First-principles data

| Compound | Symmetry | Method | Result | lab value |
|---|---|---|---|---|
| MnW4I14 | #8 | r²SCAN+U+rVV10 | max. atomic moment 4.42 μ_B; net magnetization 0.00 T | - |
| LiBi3O6 | #146 | r²SCAN+D4 | calculated band gap 2.28 eV | - |
| La3Ti2N6 | #139 | PBE | mean atomic volume 14.7 A^3/atom | - |
| Na2WTcO6 | #11 | r²SCAN+rVV10 | enthalpy of formation -2.15 eV/atom | - |
| Ac4N2S3 | #12 | r2SCAN | calculated density 6.74 g/cc; formation energy ΔE_cp relative to the most competing phases 14 meV per atom | - |
| BaCaCl4 | #19 | r²SCAN+rVV10 | mean atomic volume 28.4 A^3/atom | - |
| MgCdPt2O6 | R3 | HSE06 | calculated band gap 3.32 eV | - |
| La4Mn3HfO12 | #2 | PBE | max. atomic moment 3.95 μ_B; net magnetization 0.00 T; lowest energy among non-FM spin configurations, referenced to FM -6 meV per magnetic atom | - |
| BeHfN2 | #14 | r2SCAN | mean atomic volume 9.8 A^3/atom | - |
| Sr2CuTeO6 | I4/m | r2SCAN | mean atomic volume 12.6 A^3/atom | volume = 12.49 Å³/atom (diffraction) |
| RbSnF3 | P63mc | r2SCAN | calculated density 3.11 g/cc; formation energy ΔE_cp relative to the most competing phases 93 meV per atom; cohesive energy 3.94 eV/atom | - |
| KNaP3 | #69 | r²SCAN+rVV10 | mean atomic volume 24.0 A^3/atom | - |
| Na3Mn2SbO6 | #12 | PBEsol+DMFT at 600 K | proportion of states on the magnetic ions at the poorer edge of the DMFT band gap, defined as 0 if the gap is absent or set by a broad band 0.0 %; DMFT lasting moment m averaged over the Mn sites 4.9 μ_B | - |
| BYNO (Ba2YNbO6) | #225 | HSE06 | net spin moment 0.00 μB per atom | - |
| Gd2Rh6B | R3m | r2SCAN | net spin moment 0.76 μB per atom | - |
| NdMnNiGe2 | #129 | r2SCAN | mean atomic volume 17.8 A^3/atom | - |
| TlHf2Te6 | #38 | r²SCAN+rVV10 | mean atomic volume 30.6 A^3/atom | - |
| Rh3Sn | #59 | PBE | enthalpy of formation -0.22 eV/atom | - |
| Cs2NaCrBr6 | #225 | PBE | calculated density 4.04 g/cc; formation energy ΔE_cp relative to the most competing phases 24 meV per atom; cohesive energy 2.87 eV/atom | - |
| double perovskite Ba2FeMoO6 | Fm-3m | PBE | calculated density 6.46 g/cc; formation energy ΔE_cp relative to the most competing phases 39 meV per atom; cohesive energy 5.66 eV/atom; density of states at the Fermi level 0.20 per eV per atom | - |
| silver indium telluride chalcopyrite | - | PBEsol | mean atomic volume 33.0 A^3/atom | volume = 33.02 Å³/atom (diffraction) |
| BaSrSi2O6 | #4 | r2SCAN | calculated density 4.13 g/cc; formation energy ΔE_cp relative to the most competing phases 36 meV per atom; cohesive energy 6.24 eV/atom | - |
| LaLuCl6 | #149 | r²SCAN0 | enthalpy of formation -2.69 eV/atom | - |
| KLi2AlF6 | #148 | HSE06 | calculated band gap 9.35 eV | - |